Calculated properties

orthorhombic CuGe3Te4 (Cmmm, no. 65); MACE-MPA-0 (machine-learned potential) (remark: without LO-TO splitting); highest phonon wavenumber at q = 0 (without LO–TO splitting): 163 1/cm
hexagonal Fe2CoPd (P-6m2, no. 187); EAM (force field) (remark: without LO-TO splitting); highest phonon wavenumber at q = 0 (without LO–TO splitting): 279 1/cm
zirconium nitride chloride, 2D form, biaxial strain ε_∥ = -1.2%; PBEsol (remark: without LO-TO splitting); highest phonon wavenumber at q = 0 (without LO–TO splitting): 676 1/cm
trigonal ordered Mg0.25Zn0.75S (P3m1, no. 156), ε_[0001] = -2.4%, uniaxial; PBEsol (remark: without LO-TO splitting); highest phonon wavenumber at q = 0 (without LO–TO splitting): 394 1/cm
rhombohedral TlAlSSe (R3m, no. 160); SevenNet-l3i5 (machine-learned potential) (remark: without LO-TO splitting); highest phonon wavenumber at q = 0 (without LO–TO splitting): 321 1/cm
CsCl-type YRh; PET-OMAD-S (machine-learned potential) (remark: without LO-TO splitting); highest phonon wavenumber at q = 0 (without LO–TO splitting): 148 1/cm
rhombohedral AgGaSTe (R3m, no. 160); SevenNet-l3i5 (machine-learned potential) (remark: without LO-TO splitting); highest phonon wavenumber at q = 0 (without LO–TO splitting): 211 1/cm
TaAs (I41md); PBE (remark: without LO-TO splitting); highest phonon wavenumber at q = 0 (without LO–TO splitting): 251 1/cm [experiment: highest zone-centre phonon 260.9 cm⁻¹ (non-centrosymmetric body-centred tetragonal, single crystal, 300 K, polarized Raman scattering)]